Calculations on galena (PbS) (space group Fm-3m) with PET-MAD-S 1.6 (machine-learned potential) yield a bulk modulus of 56 GPa. Experimentally, PbS (Fm-3m) has a bulk modulus of 52.8 GPa. Calculations on CdAgMg2 (space group Fm-3m) with PBEsol yield a density of states within about 0.2 eV of the Fermi level of 0.271 states/eV per atom and a mean Fermi velocity of 12.91 10⁵ m/s. Calculations on Ti3Al (space group P63/mmc) (-0.5% uniaxial strain along [0001]) with r2SCAN+rVV10 yield an energy relative to the unstrained cell of 0.263 meV/atom and a uniaxial stress, positive in tension of -0.996 GPa. With PBE, we obtain for La2Fe9Co3P7 (space group P-6) a largest spin moment on one atom of 0.290 μB. Calculations on NiPdFe (space group Imm2) with BLYP yield a density of states within about 0.2 eV of the Fermi level of 0.727 states/eV per atom, a mean Fermi velocity of 3.532 10⁵ m/s, a spin polarisation near the Fermi level of -60.31 % and a largest spin moment on one atom of 2.975 μB. Calculations on TiAl2CaO6 (space group R32) with PBE yield a lowest optical phonon at the zone centre (negative if imaginary) of -313.8 cm⁻¹. Calculations on GaBP2 (space group P-4m2) with HSE06 yield a theoretical smallest direct gap of 1.415 eV. Calculations on SnAsO3 (space group Fm-3m) with SevenNet-l3i5 (machine-learned potential) (remark: without LO-TO splitting) yield a top optical phonon of 643 cm⁻¹. With LDA, we obtain for cubic antiperovskite Ba3NAs (uniaxial [111] strain of +0.5%) an energy relative to the unstrained cell of 0.145 meV/atom and a uniaxial stress, positive in tension of 0.305 GPa. With PBE0@PBE, we obtain for SnCdO3 (space group R32) (biaxially strained by -3% in the (11-20) plane) a theoretical smallest direct gap of 2.796 eV. When unstrained SnCdO3 (Pnma) is measured, the optical gap is 3.0 eV (at an unstated temperature). With PBEsol, we obtain for double perovskite WMgSr2O6 (space group I4/m) (-3% biaxial strain parallel to (001), zero out-of-plane strain) a mean electron mass of 1.19 electron masses. Calculations on Ni3Fe2Mn (space group C2/m) (uniaxial [100] strain of -2%) with MACE-MPA-0 (machine-learned potential) yield a volume of 11.3 Å³ per atom. Calculations on ordered Sn0.5Si0.5O2 (space group Cmmm) with GW (G₀W₀@PBEsol) yield a theoretical band gap of 3.72 eV. With MACE-MPA-0 (machine-learned potential), we obtain for rutile GeO2 (space group P42/mnm) (+1.6% biaxial strain in the (001) plane) (remark: without LO-TO splitting) a top optical phonon of 752 cm⁻¹. Measurements on unstrained GeO2 (rutile, P42/mnm) find a highest zone-centre phonon of 870 cm⁻¹ (single crystal, nonpolarized backscattering Raman). Calculations on ThCN (space group C2/m) (biaxially strained by -2% in the (100) plane) with r2SCAN yield a longest distance from C to its first shell of neighbours of 1.251 Å and a strain normal to the (100) plane of 1.572 %. Calculations on HfGeSi2O8 (space group I-4m2) with mBJ yield a mean electron mass of 0.46 electron masses. With r2SCAN, we obtain for WHfO5 (space group Pmm2) (biaxially strained by +1% in the (001) plane) a longest distance from O to its first shell of neighbours of 2.147 Å and a strain normal to the (001) plane of -0.337 %. Calculations on ordered In0.5Al1.5BN3 (space group Cm) with rev-vdW-DF2 yield an energy of formation of -0.79 eV per atom. With PET-OMAD-S (machine-learned potential), we obtain for ordered In0.5Ga0.5As0.5P0.5 (space group Pmm2) an energy of formation of -0.25 eV per atom. With PBE, we obtain for Ga13Ge2 (space group R-3m) a volume of 24.5 Å³ per atom. With PET-OMat-S+D3(BJ) (machine-learned potential), we obtain for Sc2GaAl2Sb5 (space group Cm) (Cm order with 50% unlike pairs) a highest zone-centre vibration of the computed cell of 316.2 cm⁻¹ and an energy relative to the Imm2 order of 2.302 meV/atom. Calculations on ordered Mg0.5Zn0.5O (space group R-3m) (biaxially strained by -1.6% in the (0001) plane) with PBE yield a static permittivity of 16.4. With PBEsol, we obtain for IrO2 (space group Pa-3) an energy of formation of -0.81 eV per atom. As measured, IrO2 (P42/mnm) has a formation enthalpy of -57.4 kcal/mol (298 K). Calculations on RuTaO4 (space group P2_1/c) with PBEsol yield an energy of formation of -1.88 eV per atom.